Calculated properties

Formula & Symmetry & System & Functional & Remark & Result & observed \\
\hline
Mg$_3$Zr$_2$Ru & No. 123 & - & r2SCAN+SOC & - & density of states within about 0.2 eV of the Fermi level 0.886 states/eV per atom & - \\
ScZrNi$_2$ & No. 225 & - & DFT-PBEsol & - & bulk modulus 135 GPa & - \\
Cu3Au-type MnNi$_3$ & - & +2% uniaxial strain along [001] & HISS & doubtful: the run may have ended in a false, metastable or unconverged electronic or spin state & lowest optical phonon at the zone centre (negative if imaginary) 203.9 cm⁻¹ & - \\
YO & No. 194 & - & optB86b-vdW & - & volume 13.9 Å³ per atom & - \\
HfS$_2$ & No. 166 & +0.5% uniaxial strain along [0001] & r2SCAN+D3(BJ) & - & energy relative to the unstrained cell 0.010 meV/atom; uniaxial stress, positive in tension 0.164 GPa & - \\
Sb$_2$SeTe$_2$ & No. 12 & - & PBEsol0 & - & calculated band gap 0.88 eV & Sb2SeTe2 (alloy, R-3m): band gap 0.38 eV (4.2 K, infrared transmission) \\
FeRh$_2$In & No. 166 & +2% biaxial strain in the (0001) plane & DFT-r2SCAN & not the ground state & net moment 0.00 μB per atom & - \\
Ga$_4$P$_3$N & No. 8 & - & DFT-r2SCAN & - & mean distance from N to its 4 nearest neighbours 2.088 Å; mean distance from P to its 4 nearest neighbours 2.329 Å & - \\
Sc2RuPd & Fm-3m & - & DFT-r2SCAN & - & volume 16.9 Å³ per atom & - \\
cubic BAs & - & - & BLYP & - & static permittivity 9.8 & - \\
TlHfS$_2$Cl & No. 11 & -1.5% uniaxial strain along [010] & DFT-PBEsol & without LO-TO splitting & top optical phonon 331 cm⁻¹ & - \\
MgIn2ZrN4 & I-42m & - & DFT-r2SCAN & - & lowest optical phonon at the zone centre (negative if imaginary) 133.8 cm⁻¹ & - \\
Se5S3 & P1 & - & r2SCAN+D3(BJ) & - & lowest optical phonon at the zone centre (negative if imaginary) 27.08 cm⁻¹ & - \\
ordered In$_{0.25}$Ga$_{0.75}$As$_{0.5}$Sb$_{0.5}$ & No. 160 & - & DFT-PBEsol & - & volume 27.0 Å³ per atom & - \\
Sc$_2$B$_2$O$_4$SeS & No. 8 & on the lattice of Y2B2O4SeS & DFT-PBEsol & without LO-TO splitting & top optical phonon 1446 cm⁻¹ & - \\
Ti$_6$C & No. 162 & - & r2SCAN+rVV10 & - & density of states within about 0.2 eV of the Fermi level 0.730 states/eV per atom & - \\
AlB$_2$N$_3$ & No. 44 & - & optB88-vdW & - & volume 7.5 Å³ per atom & - \\
FeMn$_3$B$_2$ & No. 42 & +2% biaxial strain in the (001) plane & rMS-RPBEl & - & density of states within about 0.2 eV of the Fermi level 1.112 states/eV per atom; energy relative to the unstrained cell 8.596 meV/atom; mean in-plane stress, positive in tension 6.624 GPa & - \\
ordered Hf$_{0.75}$Zr$_{1.25}$Al & No. 8 & - & AM05 & doubtful: it includes the strain energy of another functional's geometry & energy of formation -0.22 eV per atom & - \\
Ru$_2$AlSi & No. 225 & -0.5% uniaxial strain along [110] & PET-OMat-S (machine-learned potential) & without LO-TO splitting & top optical phonon 345 cm⁻¹ & - \\
Ag$_2$ZnSnS$_3$Se & No. 8 & - & WC & doubtful: the gap is so narrow that the bands may be crossed or inverted & calculated smallest direct gap 0.016 eV & - \\
ordered Sn$_{0.125}$Si$_{0.875}$ & No. 156 & -1.6% uniaxial strain along [1-100] & GFN1-xTB (tight binding) & - & density of states within about 0.2 eV of the Fermi level 0.109 states/eV per atom; energy relative to the unstrained cell 1.907 meV/atom; uniaxial stress, positive in tension -1.540 GPa & - \\
FeAu$_2$Rh & No. 119 & at 4 GPa & r2SCAN+rVV10 & - & calculated band gap 0.00 eV & - \\
Ti$_2$MoC$_2$ & No. 8 & - & DFT-PBEsol & - & calculated band gap 0.00 eV & - \\
CaMgPH & R-3m & +2% biaxial strain in the (11-20) plane & DFT-PBEsol & - & volume 18.6 Å³ per atom & - \\
Ga & Cmcm & at 3 GPa & mTASK & - & density of states within about 0.2 eV of the Fermi level 0.305 states/eV per atom; mean Fermi velocity 16.58 10⁵ m/s & - \\
ordered ZrTiAs$_{0.5}$Sb$_{0.5}$ & No. 107 & - & HSE12s & - & volume 18.9 Å³ per atom & - \\
ordered ZnSn$_{0.75}$Ge$_{0.25}$N$_2$ & No. 1 & - & DFT-r2SCAN & - & lowest optical phonon at the zone centre (negative if imaginary) 105.0 cm⁻¹ & - \\
RuCo2Ni2 & R-3m & +0.8% biaxial strain in the (0001) plane & DFT-r2SCAN & without LO-TO splitting & top optical phonon 286 cm⁻¹ & - \\
TiCuIn & No. 194 & - & AM05 & - & volume 16.2 Å³ per atom & - \\
PtAsTe & No. 31 & - & DFT-PBEsol & - & lowest optical phonon at the zone centre (negative if imaginary) 66.45 cm⁻¹ & - \\
InNiCu$_2$Sn$_8$ & No. 139 & - & MACE-MPA-0 (machine-learned potential) & without LO-TO splitting & top optical phonon 138 cm⁻¹ & - \\